DFT results

| Crystal | Space group | Method | Atomic volume [A^3/atom] | measured |
|---|---|---|---|---|
| Pd3CoB4 | Pm | WC | 9.7 | - |
| CdZn2HgSe2Te2 | Cmm2 | SevenNet-0+D3(BJ) (machine-learned potential) | 28.6 | - |
| TaVN2 | Imm2 | GGA-PBE | 9.9 | - |
| Sn3Si2Ge5 | R3m | r²SCAN | 25.8 | - |
| CsCl-type AlNi | - | GGA-PBEsol | 11.7 | volume = 11.96 Å³/atom (diffraction) |
| CdZnSnO4 | Pmma | r²SCAN | 12.8 | - |
| In2NP | P-4m2 | PBE+D3(BJ) | 20.5 | - |
| PdCo7 | Fmmm | GGA-PBEsol | 11.1 | - |